Simulation summary

formula & space group & system & theory & remark & average volume per atom [A^3/atom] & expt. \\
\hline
monoclinic CoNi$_3$Si$_8$ & C2/m, No. 12 & - & GFN1-xTB (tight binding) & - & 14.5 & - \\
monoclinic CoAgSb$_4$ & P2$_1$/c, No. 14 & - & SevenNet-l3i5 (machine-learned potential) & - & 23.2 & - \\
HgO & P3221 & +0.75% uniaxial strain along [1-100] & MACE-MPA-0+D3(BJ) (machine-learned potential) & - & 16.9 & unstrained HgO (Imm2): volume = 16.13 Å³/atom (diffraction) \\
ilmenite-type LiTaO3 & R-3 & - & MACE-MPA-0 (machine-learned potential) & - & 11.6 & LiTaO3 (R3c): volume = 10.56 Å³/atom (diffraction) \\
CoPd2Ni3 & Amm2 & - & PET-OMat-S (machine-learned potential) & - & 12.4 & - \\
rhombohedral Ba$_2$Mn$_3$Fe$_{12}$Ga$_2$ & R$\bar{3}$m, No. 166 & - & PBE & - & 14.4 & - \\
trigonal K$_2$PtC$_2$ & P$\bar{3}$m1, No. 164 & - & PBEsol & - & 23.3 & - \\
stibiocolumbite (SbNbO$_4$) & - & -1% biaxial strain in the (001) plane & MACE-MPA-0 (machine-learned potential) & - & 14.3 & unstrained SbNbO4 (Pna21): volume = 13.47 Å³/atom (diffraction) \\
RuPt & P-6m2 & at 8 GPa & rev-vdW-DF2 & - & 14.3 & - \\
cubic TiGe & F$\bar{4}$3m, No. 216 & - & PBEsol & - & 23.9 & - \\
B2 cobalt aluminide & Pm$\bar{3}$m, No. 221 & at 6 GPa & r²SCAN & - & 10.9 & - \\
hexagonal Ge$_3$Si & P$\bar{6}$m2, No. 187 & -1% uniaxial strain along [0001] & LDA & - & 21.7 & - \\
MgZn3O4 & Pm-3m & - & LDA & - & 9.3 & - \\
orthorhombic PbHgSSe & Pmm2, No. 25 & at 1.5 GPa & PBEsol & - & 23.9 & - \\
cubic cesium (Cs) & Im$\bar{3}$m, No. 229 & +3% biaxial strain in the (111) plane & SevenNet-l3i5 (machine-learned potential) & doubtful: the result may have an error that comes from the set-up or the analysis & 112.0 & unstrained Cs (Im-3m): volume = 110.45 Å³/atom (5 K, diffraction) \\
cubic Mg$_4$HfSiO$_8$ & F$\bar{4}$3m, No. 216 & - & MACE-MPA-0 (machine-learned potential) & - & 10.8 & - \\
orthorhombic zinc silicon phosphide (ZnSiP$_2$) & Ama2, No. 40 & - & revPBE & - & 20.1 & - \\
trigonal CoCu$_5$Sn$_6$ & P$\bar{3}$m1, No. 164 & -2% uniaxial strain along [1-100] & PBEsol & - & 17.8 & - \\
wurtzite gallium arsenide & - & - & r²SCAN & - & 22.8 & GaAs (F-43m): volume = 22.59 Å³/atom (diffraction) \\
rhombohedral Mn$_4$Co$_{11}$Ge$_5$ & R$\bar{3}$m, No. 166 & - & PBE & - & 11.7 & - \\
cubic iron platinum (FePt) & Pm$\bar{3}$m, No. 221 & - & r²SCAN & not the ground state & 14.2 & FePt (P4/mmm): volume = 13.70 Å³/atom (diffraction) \\
beta-quartz silica & - & +2% biaxial strain in the (0001) plane & PET-OMat-S (machine-learned potential) & - & 14.2 & unstrained SiO2 (P6222): volume = 13.23 Å³/atom (diffraction) \\
rhombohedral GaAlP$_2$ & R3m, No. 160 & -1.2% biaxial strain in the (0001) plane & GFN1-xTB (tight binding) & - & 21.5 & - \\
Mg2Pb & Fm-3m & at 4 GPa & PET-OMat-S (machine-learned potential) & - & 25.0 & Mg2Pb (Fm-3m) at ambient pressure: volume = 26.62 Å³/atom (diffraction) \\